Simulation summary

- Li2CO3 in P42mc: r²SCAN bulk modulus B 57 GPa; vs lab value: Li2CO3 (C2/c): bulk modulus = 31.5 GPa (powder, high-pressure neutron diffraction)